First-principles data

Task: estimate the DFT (r2SCAN) result for SiSn in P63mc (remark: without LO-TO splitting).
Answer: ω_max(Γ) 349 cm-1

Task: estimate the PET-MAD-S 1.6 (machine-learned potential) result for Ga6AsP5 in C222 (remark: without LO-TO splitting).
Answer: ω_max(Γ) 365 cm-1

Task: estimate the PET-OMAD-S (machine-learned potential) result for NbMo4PtAl2 in Pm (remark: without LO-TO splitting).
Answer: ω_max(Γ) 372 cm-1

Task: estimate the MACE-MPA-0 (machine-learned potential) result for Al6O in R-3m (remark: without LO-TO splitting).
Answer: ω_max(Γ) 624 cm-1

Task: estimate the SevenNet-0 (machine-learned potential) result for AgMnSi in P4/nmm (remark: without LO-TO splitting).
Answer: ω_max(Γ) 371 cm-1

Q: What does PET-MAD-S 1.6 (machine-learned potential) give for Pb4SSe2Te in R3m (remark: without LO-TO splitting)?
A: The ω_max(Γ) is 204 cm-1.

Task: estimate the PET-OMAD-S (machine-learned potential) result for GaVS4 in Pnc2 (remark: without LO-TO splitting).
Answer: ω_max(Γ) 383 cm-1

Task: estimate the DFT (PBEsol) result for Au2PbSb in P4/mmm (remark: without LO-TO splitting).
Answer: ω_max(Γ) 118 cm-1

As measured, CsPtF6 (R-3) has a highest zone-centre phonon of 636 cm⁻¹ (Raman).
Task: estimate the DFT (PBEsol) result for CsPtF6 in R-3m (remark: without LO-TO splitting).
Answer: ω_max(Γ) 623 cm-1

Q: What does PET-MAD-S 1.6 (machine-learned potential) give for Ti2WB2 in P4/mbm (remark: without LO-TO splitting)?
A: The ω_max(Γ) is 626 cm-1.

Task: estimate the PET-OMat-S (machine-learned potential) result for MnVO4 in Cmmm (remark: without LO-TO splitting).
Answer: ω_max(Γ) 672 cm-1

Q: What does SevenNet-0 (machine-learned potential) give for Pb2NaCuS2F2 in P-4m2 (remark: without LO-TO splitting)?
A: The ω_max(Γ) is 306 cm-1.

Q: What does PET-OMAD-S (machine-learned potential) give for Cd2STe in R3m (remark: without LO-TO splitting)?
A: The ω_max(Γ) is 255 cm-1.

Task: estimate the DFT (PBEsol) result for Hf4MoGe3 in I4/mcm (remark: without LO-TO splitting).
Answer: ω_max(Γ) 274 cm-1

Q: What does PET-MAD-S 1.6 (machine-learned potential) give for ZrSi5C3Ge3 in P3m1 (remark: without LO-TO splitting)?
A: The ω_max(Γ) is 822 cm-1.

Task: estimate the Stillinger-Weber (force field) result for Hg6S5Te in C2 (remark: without LO-TO splitting).
Answer: ω_max(Γ) 345 cm-1